Simulation summary

Crystal, Space group, Case, Method, Remark, Result, experiment
fcc iridium, #225, (111) in-plane biaxial strain of +0.75%, LDA, -, mean atomic volume 14.1 Å3/atom, unstrained Ir (Fm-3m): volume 14.15 Å³/atom (diffraction)
Mn2Co3Ni3, Pmm2, -, PET-OMat-S (machine-learned potential), without LO-TO splitting, maximum zone-center phonon frequency (no LO-TO splitting) 284 1/cm, -
orthorhombic dinickel silicide, -, uniaxial strain ε = +1% along [001], PBEsol, doubtful, uniaxial stress σ (positive in tension) 2.369 GPa, -
rhombohedral perovskite lanthanum gallium oxide, -, "under uniaxial strain of +1.5% in the [0001] direction, other dimensions fixed", PBE, -, electron band mass 0.46 m₀, -
Pd-Ag-Cu-Sn compound Pd₂Ag₇Cu₃Sn₄, #6, "under uniaxial strain of -3.6% in the [001] direction, other dimensions fixed", PBEsol, -, mean nearest-neighbor separation 2.741 angstrom; shortest bond length from Pd to its first coordination sphere 2.725 angstrom; maximum first-shell bond length around palladium 2.983 angstrom, -
WReS₃Se, -, "ultrathin sheet, -3% in-plane uniaxial strain perpendicular to the shortest lattice vector", PBE, -, a-axis lattice constant 3.304 angstrom; b-axis length 5.391 angstrom; mean nearest-neighbor separation 2.411 angstrom; separation of the outermost nuclei along the surface normal 3.355 angstrom; shortest bond length from Se to its first coordination sphere 2.505 angstrom; maximum first-shell bond length around selenium 2.564 angstrom, -
CdMnS₂ (cadmium manganese sulfide), #156, with the lattice vectors of CdMnSe₂, PBE+U, -, largest on-site spin moment 4.486 μB, -
VMoSi₄ (vanadium molybdenum silicide), #22, -, PBEsol, -, E_f -0.54 eV per atom, -
cubic indium digermanate, -, under an applied pressure of 6 GPa, PBEsol, -, a-axis lattice constant 9.680 angstrom; density 7.131 g/cm³; mean nearest-neighbor separation 1.937 angstrom; shortest bond length from Ge to its first coordination sphere 1.877 angstrom; maximum first-shell bond length around germanium 1.877 angstrom; volumetric strain -2.616 %, -
palladium diselenide (PdSe₂), #205, uniaxial strain ε = -2.4% along [001], rev-vdW-DF2, -, mean atomic volume 20.0 Å3/atom, unstrained PdSe2 (Pbca): volume 21.20 Å³/atom (diffraction)
GaAl₆P₇ (gallium aluminum phosphide), #8, (010) in-plane biaxial strain of -1%, r2SCAN, -, electron band mass 0.33 m₀, -
Ta₃Ge₅ (tantalum germanide), #47, -, revTPSS, -, mean atomic volume 16.5 Å3/atom, -